Computed values

Mn5Co6Ga in Cmmm, no. 65 by DFT-HSE06 (remark: doubtful: the cell isn't fully relaxed) → computed band gap 0.00 eV
B6As5Sb in Cm, no. 8, at the lattice parameters of B6P5Sb by DFT-HSE06 → computed band gap 1.29 eV
NbMo3C4 in Fmm2, no. 42 by rMS-RPBEl → computed band gap 0.00 eV
Nb2Ir5Mn in Amm2, no. 38 by BEEF-vdW → computed band gap 0.00 eV
C7H3F2N in P21/m by HSE06+D3(BJ) → computed band gap 4.39 eV
LiBaSr3B3N6 in R-3m, no. 166 by DFT-HSE06 → computed band gap 3.37 eV
Sc3Hf2N4 in R-3m, no. 166, +0.5% strain applied along the [0001] axis by DFT-HSE06 → computed band gap 0.00 eV
CuScTe2 in I-42d, no. 122 by DFT-HSE06 → computed band gap 1.85 eV
C4H9N7 in P2_1/m, no. 11, P = 4 GPa by HSEsol → computed band gap 6.11 eV
In6Ga2N in Fm-3m by DFT-HSE06 → computed band gap 0.00 eV
CoSn in C2/m, no. 12 by OFR2 → computed band gap 0.00 eV; vs experiment: CoSn (P6/mmm): band gap 0 eV (metallic, no gap)
BaSrAgBi in F-43m, +1% biaxial strain in the (111) plane by DFT-HSE06 → computed band gap 0.23 eV
SrLa2TiO6 in R-3, on the lattice of SrLa2SnO6 by DFT-HSE06 → computed band gap 4.63 eV
layered LiNbO2 by B3PW91 → computed band gap 2.87 eV
CaPd6Bi in Cmmm, no. 65, P4/mmm-ordered by DFT-HSE06 → computed band gap 0.00 eV
γ-Y2Si2O7 in P21/c by DD-r2SCANH → computed band gap 8.28 eV
Ni2B3 in P6_3/mmc, no. 194 by DFT-HSE06 → computed band gap 0.00 eV
PdNi6Si4 in P3m1, on the lattice of PdNi6Ge4 by r2SCAN-L → computed band gap 0.00 eV
Zn2HfSe4 in I-42m, no. 121 by GW (G0W0 from HSE06) → computed band gap 2.85 eV
β-Li3TaO4 in C2/c, no. 15, +2% strain applied along the [001] axis by TASK → computed band gap 5.84 eV; vs experiment: unstrained Li3TaO4 (C2/c): smallest direct gap 4.85 eV (diffuse reflectance)
Rh2GeAs in Pmc2_1, no. 26 by TM → computed band gap 0.00 eV
ordered In0.75Ga0.25Sb in I-42m, no. 121, +2% strain applied along the [110] axis by HSEsol (remark: doubtful: the gap is so narrow that the bands may be crossed or inverted) → computed band gap 0.12 eV
α-SnO, strained +3.6% in shear between [001] and [110] by HISS → computed band gap 0.47 eV; vs experiment: unstrained SnO (P4/nmm): band gap 0.7 eV (indirect, optical absorption)
ordered Cs0.5Rb0.5LiCdTe2 in C222, no. 21 by TASK → computed band gap 2.92 eV